- LaHg in P4/mmm, Zn substituting for Hg, under +3% of biaxial strain in the (001) plane, 1 in 16: PET-OMAD-S (machine-learned potential) substitution energy 0.61 eV
- ZrOSe in P4/nmm, (100) surface, 9.1 Å film: DFT-r2SCAN mean distance to the nearest neighbour 2.358 Å, distance between the film's outermost nuclei 8.613 Å, shortest distance between two atoms 2.028 Å
- (100) Ge1 Ni1 Pd1 surface in P4/nmm, thickness t = 5.5 Å: DFT-PBE work function 4.58 eV
- TiPdSi2 in Pmn21, (100) surface, 3.9 Å film: DFT-PBE (remark: doubtful: it includes the strain energy of another functional's geometry) surface energy 1.27 J/m²
- rock salt barium sulphide: DFT-PBEsol calculated widest gap near the Fermi level 2.281 eV, calculated gap between filled and empty levels 2.281 eV [experimental value: band gap 4.0 eV]
- (110) rock salt strontium selenide surface, thickness t = 11.0 Å: DFT (LDA) calculated band gap 1.52 eV [experimental value: bulk SrSe (Fm-3m): band gap 3.81 eV (single crystal, optical spectra)]
- (11-20) w-indium(III) nitride surface, thickness t = 7.2 Å: DFT-PBE ionization potential 5.35 eV
- I4 Mo2 P4 Re1 W1 in Pm: r2SCAN+D3(BJ) density 7.386 g/cm³, mean distance to the nearest neighbour 2.501 Å, lattice constant a 6.168 Å, lattice constant b 3.442 Å, lattice constant c 12.64 Å, β of the conventional cell 90.38 °
- Fe2 Ni1 O3, (001) film, with a thickness of about 13 Å: DFT-PBEsol work function 3.98 eV
- CuSi2N3 in Cmc21, (110) surface, 9.5 Å film: DFT-PBEsol ionization potential 4.74 eV
- Br1 Mo1 Te4 in P-1, sheet, 1-layer slab: HSE06@PBE electron affinity 3.78 eV
- C1 Mo1 V1 in I-4m2: DFT-PBEsol formation energy -0.26 eV per atom
- Al1 In3 N4 in P-43m, Ge_Al, sublattice concentration 1/4: r2SCAN+rVV10 (remark: doubtful) substitution energy 2.81 eV
- In1 S1 Sb1 Te2 in R3m, sheet, 1-layer slab: PBE+D3(BJ) formation energy -0.14 eV per atom
- Cu1 Ni1 Si1 in F-43m, neutral Cu_Ni, cell size N_atoms = 24: DFT-r2SCAN density of states within about 0.4 eV of the Fermi level 0.418 states/eV per atom
- Mo1 Se3 Te1 W1 in Pmc21: PET-MAD-S 1.6+D3(BJ) (machine-learned potential) formation energy -0.55 eV per atom